Within GFN1-xTB (tight binding), Ni3PdSi4 (Pm, #6) (biaxial ε∥ = +1.5%, (001) plane) (remark: doubtful: it relaxed to a cell whose proportions differ from the given one's by over 8%) is found to have a mean atomic volume of 15 Å³/atom.
Within DFT (PBE), MoW3 (Pm-3n, #223) is found to have a mean atomic volume of 16 Å³/atom.
ZnTe ((001) plane strained biaxially by +3.6%, remaining dimensions unchanged) was studied in HSE06 hybrid DFT, where its theoretical minimum direct band gap equals 1.293 eV. In experiments on unstrained ZnTe (F-43m), the band gap is 2.39 eV (2 K).
Within PET-OMat-S (machine-learned potential), ZnHgSTe (R3m, #160) is found to have a lowest optical phonon frequency at Γ (imaginary shown as negative) of 20.91 cm⁻¹.
Mg6S3SeTe2 (P3m1, #156) was studied in PW91, where its mean atomic volume equals 28 Å³/atom.
Within DFT-LDA, Al4CuPt (P4/mmm, #123) (under 4 GPa) is found to have a density of electronic states g(E) within roughly 0.2 eV on either side of the Fermi level of 0.352 states/eV per atom.
RbFeZrF7 (Cmcm) was studied in PBE+U, where its largest atomic spin magnetic moment equals 3.800 Bohr magnetons.
Cr2PCl (P-4m2, #115) was studied in DFT (PBE), where its magnetic moment equals 2.0 μB per atom.
Pb7C (Amm2, #38) was studied in DFT (PBEsol), where its density of electronic states g(E) within roughly 0.2 eV on either side of the Fermi level equals 0.409 states/eV per atom.
Within DFT-LDA, ZnC12 (P6/mmm, #191) (in the LiC12 lattice) is found to have a density of electronic states g(E) within roughly 0.4 eV on either side of the Fermi level of 0.162 states/eV per atom.
ZnHgFeCr (P4mm, #99) was studied in SevenNet-0 (machine-learned potential) (remark: not the ground state), where its Hill shear modulus equals 31.60 GPa, its Young's modulus E in the Hill approximation equals 87.05 GPa, its C11 equals 145.2 GPa, its C12 equals 121.5 GPa, its C13 equals 102.5 GPa and its C33 equals 131.0 GPa.
Within DFT (PBEsol), TiN (P-6m2, #187) (in the WN lattice) is found to have a magnetic moment of 0.3 μB per atom.
Within DFT (PBE), Ti3NbO8 (P2/m, #10) (biaxial ε∥ = +2%, (010) plane) is found to have a mean atomic volume of 11 Å³/atom.
Within PBE0@PBE, Ge4SSe2Te (Pm, #6) is found to have a theoretical bandgap energy of 1.8 eV.
Within DFT-LDA, InAl3N4 (Pm-3m, #221) is found to have an a of 4.224 angstrom, a density of 5.548 g/cm³, an avg. NN distance rNN of 2.112 angstrom, a minimum distance from Al to its nearest neighbors of 2.112 angstrom and a largest Al–ligand distance in the first coordination shell of 2.112 angstrom.
Within GFN1-xTB (tight binding), Ni4GeSi3 (Pm, #6) ((001) plane strained biaxially by +3%, remaining dimensions unchanged) (remark: doubtful: it relaxed to a cell whose proportions differ from the given one's by over 8%) is found to have a total energy per atom referenced to zero strain of 15.70 meV atom⁻¹ and an average in-plane stress (σxx + σyy)/2 (tensile > 0) of 5.382 GPa.
Within PET-OMat-S+D3(BJ) (machine-learned potential), B1 YN (uniaxial strain ∥ [110]: -1.6%) is found to have a lowest optical phonon frequency at Γ (imaginary shown as negative) of 163.8 cm⁻¹.
Within DFT (PBEsol), FeP (Pnma) (on the lattice of FeAs) (remark: doubtful: the average over energy may be far from the value at the Fermi level itself, and can even change the other way) is found to have a density of electronic states g(E) within roughly 0.4 eV on either side of the Fermi level of 0.580 states/eV per atom.
Within r2SCAN meta-GGA, InGaSb2 (C222) is found to have a mean atomic volume of 26 Å³/atom.
A sheet of W2Se3S (+1% biaxial strain in its plane) was studied in DFT (PBE), where its total energy per atom referenced to zero strain equals 2.868 meV atom⁻¹ and its mean normal membrane stress (tension positive) equals 1.443 N/m.
Ge3SiO8 (Cmmm, #65) (biaxial ε∥ = +2%, (001) plane) was studied in PET-OMAD-S (machine-learned potential), where its total energy per atom referenced to zero strain equals 8.006 meV atom⁻¹ and its average in-plane stress (σxx + σyy)/2 (tensile > 0) equals 6.793 GPa.
Within DFT (PBE), Cu2AuAsTe4 (P-42m, #111) is found to have a formation energy per atom of 0.0 eV/atom.
Nb2Ta2As4SbP3 (Cm, #8) was studied in DFT (PBEsol), where its minimum distance from Sb to its nearest neighbors equals 2.515 angstrom and its largest Sb–ligand distance in the first coordination shell equals 2.827 angstrom.
Within PET-OMat-S+D3(BJ) (machine-learned potential), Sb6Se2Te7 (C2/m, #12) is found to have a formation energy per atom of -0.2 eV/atom.
TaNb2WC2 (P3m1) was studied in DFT (PBE), where its a equals 3.117 angstrom, its cell length c equals 19.53 angstrom, its density equals 11.61 g/cm³, its avg. NN distance rNN equals 2.172 angstrom, its minimum distance from W to its nearest neighbors equals 2.139 angstrom and its largest W–ligand distance in the first coordination shell equals 2.140 angstrom.
Mo3WS6Se2 (Cm, #8) (biaxial ε∥ = +3%, (100) plane) was studied in r2SCAN+D3(BJ), where its directionally averaged hole effective mass (harmonic mean) equals 0.662 m0, its total energy per atom referenced to zero strain equals 26.74 meV atom⁻¹ and its average in-plane stress (σxx + σyy)/2 (tensile > 0) equals 7.503 GPa.
Pb2SSe (P2/m, #10) (biaxial ε∥ = -1%, (010) plane) was studied in DFT (PBEsol), where its lowest optical phonon frequency at Γ (imaginary shown as negative) equals 31.89 cm⁻¹.
Within SevenNet-0 (machine-learned potential), AlScLa2O6 (P4/mmm, #123) (under 3 GPa) is found to have a mean atomic volume of 12 Å³/atom.
Within PBE+U, Mn8CoCd3O16 (C222, #21) is found to have an a of 8.299 angstrom, a b of 8.393 angstrom and a cell length c of 9.838 angstrom.
Within DFT (PBE), Fe3LaSi2 (P6/mmm, #191) (ferromagnetic) is found to have a density of electronic states g(E) within roughly 0.4 eV on either side of the Fermi level of 1.019 states/eV per atom, a spin polarization ratio near the Fermi energy of -55.96 % and a largest atomic spin magnetic moment of 1.356 Bohr magnetons.
Within PET-OMat-S (machine-learned potential), spinel CdY2S4 is found to have a mean atomic volume of 26 Å³/atom.
Within DFT (PBEsol), Ti3P-type Ta3Si (uniaxial strain ∥ [001]: -0.8%) is found to have a density of electronic states g(E) within roughly 0.4 eV on either side of the Fermi level of 0.596 states/eV per atom, a total energy per atom referenced to zero strain of 0.880 meV atom⁻¹ and a σ (uniaxial, tension positive) of -1.966 GPa.